{"compound": "LiThNTe", "space_group": "No. 166", "method": "PBEsol", "volume [Å³/atom]": 20.8}
{"compound": "MnScAlS₂Se₂", "space_group": "No. 1", "method": "PBEsol", "remark": "doubtful", "hole mass (harmonic mean over directions) [m_e]": 1.940}
{"compound": "V2B3", "space_group": "Cmcm", "system": "+2% biaxial strain in the (001) plane, other dimensions held", "method": "HSE06", "density of states within about 0.2 eV of the Fermi level [states/eV per atom]": 0.309, "energy relative to the unstrained cell [meV/atom]": 15.15, "mean in-plane stress, positive in tension [GPa]": 14.32}
{"compound": "LaYAl2In2", "space_group": "P-3m1", "method": "PBEsol", "density of states within about 0.2 eV of the Fermi level [states/eV per atom]": 0.508, "shear modulus (Hill average) [GPa]": 47.34, "Young's modulus (Hill average) [GPa]": 115.6, "elastic constant C11 [GPa]": 140.5, "elastic constant C12 [GPa]": 38.98, "elastic constant C13 [GPa]": 48.75}
{"compound": "BaAg₂", "space_group": "No. 191", "method": "HSEsol", "density of states within about 0.4 eV of the Fermi level [states/eV per atom]": 0.374}
{"compound": "Sr₂MgBN₃", "space_group": "No. 123", "method": "PBEsol", "formation energy [eV/atom]": -0.85}
{"compound": "AgAlS₂", "space_group": "No. 156", "system": "strained +2.25% in shear between [0001] and [112̄0]", "method": "HSE06", "mean distance to the nearest neighbour [Å]": 2.408, "shortest distance from Al to its first shell of neighbours [Å]": 2.371, "longest distance from Al to its first shell of neighbours [Å]": 2.463}
{"compound": "marcasite-type RuN₂", "method": "PBEsol+DMFT", "largest lasting moment of a d shell in the paramagnet [μB]": 0.117, "largest instantaneous moment of a d shell [μB]": 1.464, "mass enhancement of the quasiparticles": 1.184}
{"compound": "Au₂AgNiIn₂", "space_group": "No. 5", "system": "under biaxial strain of +3% in the (010) plane", "method": "r²SCAN", "lattice constant a [Å]": 9.258, "lattice constant b [Å]": 5.096, "lattice constant c [Å]": 5.481, "density [g/cm³]": 11.77, "mean distance to the nearest neighbour [Å]": 2.659, "shortest distance from Au to its first shell of neighbours [Å]": 2.616}
{"compound": "Be₂ZnCdS₄", "space_group": "No. 6", "method": "PBEsol", "elastic Debye temperature [K]": 408.5}
{"compound": "AlGeP", "space_group": "No. 8", "method": "PBEsol", "calculated band gap [eV]": 0.48}
{"compound": "ScAl₂Si", "space_group": "No. 63", "method": "HSE06", "volume [Å³/atom]": 17.0}
{"compound": "SnPtS₃Te", "space_group": "No. 156", "method": "LDA", "remark": "doubtful: it includes the strain energy of another functional's geometry", "formation energy [eV/atom]": -0.33}
{"compound": "TaSi₂", "space_group": "No. 63", "system": "with the lattice vectors of ZrSi₂", "method": "HSE06", "calculated band gap [eV]": 0.00, "observed": "unstrained TaSi2 (P6222): band gap 0 eV (a metal, no gap)"}
{"compound": "TiTe₂Se", "space_group": "No. 11", "method": "LDA", "formation energy [eV/atom]": -0.67}
{"compound": "BP", "space_group": "No. 187", "system": "ε_[11̄00] = -1%, uniaxial", "method": "r2SCAN+rVV10", "energy relative to the unstrained cell [meV/atom]": 2.010, "uniaxial stress, positive in tension [GPa]": -3.908}
{"compound": "ScPdCdZn", "space_group": "No. 216", "method": "MACE-MPA-0 (machine-learned potential)", "remark": "without LO-TO splitting", "highest zone-center phonon [cm-1]": 192}
{"compound": "Sc₃In₃Ga₂N₈", "space_group": "No. 10", "method": "LDA", "remark": "doubtful: it includes the strain energy of another functional's geometry", "formation energy [eV/atom]": -0.90}
{"compound": "Rb₂AuAs", "space_group": "No. 63", "system": "with the lattice vectors of Cs₂AuAs", "method": "PBEsol", "remark": "doubtful", "mean electronic relative permittivity": 6.926, "long-wavelength refractive index (mean over directions)": 2.632}
{"compound": "L12 TiPd₃", "system": "ε_[111] = +3%, uniaxial", "method": "r²SCAN", "volume [Å³/atom]": 15.0, "observed": "unstrained TiPd3 (Pm-3m): volume 13.94 Å³/atom (diffraction)"}
{"compound": "Rb₄CdP₂", "space_group": "No. 166", "method": "SevenNet-0 (machine-learned potential)", "elastic constant C44 [GPa]": 6.08, "Poisson's ratio (Hill average)": 0.296, "longitudinal speed of sound in a polycrystal [km/s]": 2.729, "transverse speed of sound in a polycrystal [km/s]": 1.469, "elastic Debye temperature [K]": 140.1}
{"compound": "delafossite CuScO₂", "space_group": "No. 166", "method": "AM05+U", "magnetic moment [μB/atom]": 0.28}
{"compound": "BaMgO₂", "space_group": "No. 129", "method": "SevenNet-l3i5 (machine-learned potential)", "formation energy [eV/atom]": -2.56}
{"compound": "BaPbSSe", "space_group": "No. 160", "method": "MN12-SX", "calculated smallest direct gap [eV]": 2.517}